Q: What does r2SCAN meta-GGA give for IrPtSi₂ (Pmc2₁, orthorhombic)?
A: The volume is 15 Å³ per atom.

Q: What does DFT (PBEsol) give for Nb₈V (I4/mmm, tetragonal)?
A: The volume is 17 Å³ per atom.

Task: estimate the PET-OMat-S (machine-learned potential) result for La₂Zn₁₇ (R3̄m, rhombohedral).
Answer: volume 17 Å³ per atom
When it is measured, the volume is 16.89 Å³/atom (diffraction).

Task: estimate the r2SCAN meta-GGA result for CdH₁₂TeO₉ (R3, rhombohedral) (under 3 GPa).
Answer: volume 9 Å³ per atom

Task: estimate the r2SCAN meta-GGA result for RbAgCu₂H₄ (F4̄3m, cubic).
Answer: volume 13 Å³ per atom

Task: estimate the HSE06+D3 result for S (P3₂21, trigonal) ((112̄0) biaxial strain, ε = +3%).
Answer: volume 28 Å³ per atom
Experiment gives unstrained S (Fddd) a volume of 25.76 Å³/atom (298 K, diffraction).

Q: What does rev-vdW-DF2 give for Pb₈SiC₇ (P3m1, trigonal) (under 2 GPa)?
A: The volume is 19 Å³ per atom.

Task: estimate the MACE-MPA-0 (machine-learned potential) result for TlRbSn₂O₃ (R3̄m, rhombohedral).
Answer: volume 24 Å³ per atom